Si$_5$C$_3$Ge$_2$ in P3m1, no. 156, neutral Si-on-C antisite defect (Si$_{\mathrm{C}}$) (site 2 of 3), 30-atom host supercell by DFT (PBE) => average nearest-neighbor outward relaxation at the defect site 0.292 Å, greatest distance moved by any host atom 0.514 Å
W$_3$Mo$_2$ in Fmmm, no. 69, (010) slab, 4.5 Å slab by DFT (r2SCAN) => computed E$_g$ 0.00 eV
NiCu$_2$, thin film exposing the (010) face, ~11 Å thick, outermost Cu replaced by Fe by DFT (PBEsol) (remark: doubtful) => highest spin moment of any atom 2.813 μB
β-bismuth(I) iodide, Se at the Bi position (Se$_{\mathrm{Bi}}$) (5-fold site), site fraction 1/12 by PBE+D3 => computed largest E$_g$ near the Fermi energy 0.538 eV, computed energy gap between occupied and unoccupied states 0.000 eV [expt.: BiI (C2/m): band gap 0.14 eV (ARPES on cleaved)]
InGaSbAs in R3m, (11-20) surface, 8.8 Å film by DFT (PBE) => E$_{vac}$ − E$_{VBM}$ 4.73 eV
Na$_3$LiF$_4$ in Pm$\bar{3}$m, no. 221 by PBE+D3 (remark: doubtful: the cell and its end members may not have kept one structure) => ΔH$_{mix}$ relative to LiF (Fm$\bar{3}$m) and NaF (Fm$\bar{3}$m) 53.27 meV per atom
TiTaAlC in P-3m1, Zn substituting for Al, 1 in 8 by DFT (PBEsol) => a-axis length 3.055 Å, cell parameter along the c axis 13.75 Å, average bond length at the dopant site (12 nearest neighbors) 2.954 Å, relative change in volume per atom 0.041 %
Te$_3$Se$_5$ in Pm$\bar{3}$m, no. 221 by DFT (PBE) => N(E) within ~0.4 eV of E$_F$ 0.546 states/eV per atom